Calculated properties

scheelite-type CaMoO4 (I41/a) | GW (G0W0@HSE06) | calculated electronic band gap: 5.90 eV [experimental value: band gap 3.79 eV (tetragonal scheelite, powder, UV-vis diffuse reflectance)]